Computed values

PBEsol predicts that Ag2HgGeTe4 (I-4) (-0.75% biaxial strain in the (001) plane) has a computed energy band gap of 0.00 eV.

LDA predicts that NiYScSiO6 (R3) has a net spin moment of 0.20 μ_B/atom.

PET-OMat-S (machine-learned potential) gives Rb2LiBi (Cmcm) (under biaxial strain of -2% in the (001) plane) a volume of 41.7 Å³/atom.

HSE06 predicts that V4WRu (Cmmm) (-1% biaxial strain in the (001) plane) has a density of electronic states g(E) within roughly 0.2 eV on either side of the Fermi level of 0.379 states/eV per atom, a strain energy Es of 3.813 meV per atom and an average in-plane stress (σxx + σyy)/2 (tensile > 0) of -4.568 GPa.

vdW-DF2 predicts that LiAlS2 (R-3m) has a volume of 20.6 Å³/atom.

MACE-MPA-0 (machine-learned potential) gives Mn3Rh (Pm-3m) (under biaxial strain of +2.25% in the (001) plane) a strain energy Es of 5.820 meV per atom and an average in-plane stress (σxx + σyy)/2 (tensile > 0) of 2.877 GPa.

PET-MAD-S 1.6 (machine-learned potential) gives MgZn2C3N6 (C2/m) a volume of 10.7 Å³/atom.

r²SCAN+D3(BJ) gives beta-GaSe (P63/mmc) (at 0.5 GPa) a volume of 24.1 Å³/atom. In the lab, GaSe (P63/mmc) at ambient pressure shows a volume of 24.24 Å³/atom (diffraction).

MACE-MPA-0 (machine-learned potential) predicts that KSeAsS (Cc) has a formation enthalpy of -0.66 eV/atom.

r2SCAN gives SrMgAg (P4/nmm) a c-axis resistivity–mean free path product of 25.85 10⁻¹⁶ Ω m².

PBEsol predicts that Li2TlGaTe4 (I-4) (uniaxial strain ε = -2% along [001]) has a strain energy Es of 0.718 meV per atom and a uniaxial stress (tension positive) of -0.356 GPa.

r2SCAN gives SnPtGe (F-43m) (at the lattice parameters of SnCoGe) a density of electronic states g(E) within roughly 0.2 eV on either side of the Fermi level of 0.315 states/eV per atom, a ⟨vF⟩ of 7.520 10⁵ m/s, a ħω_p (directional average) of 5.682 eV and an orientation-averaged ρλ product of 14.01 10⁻¹⁶ Ω m².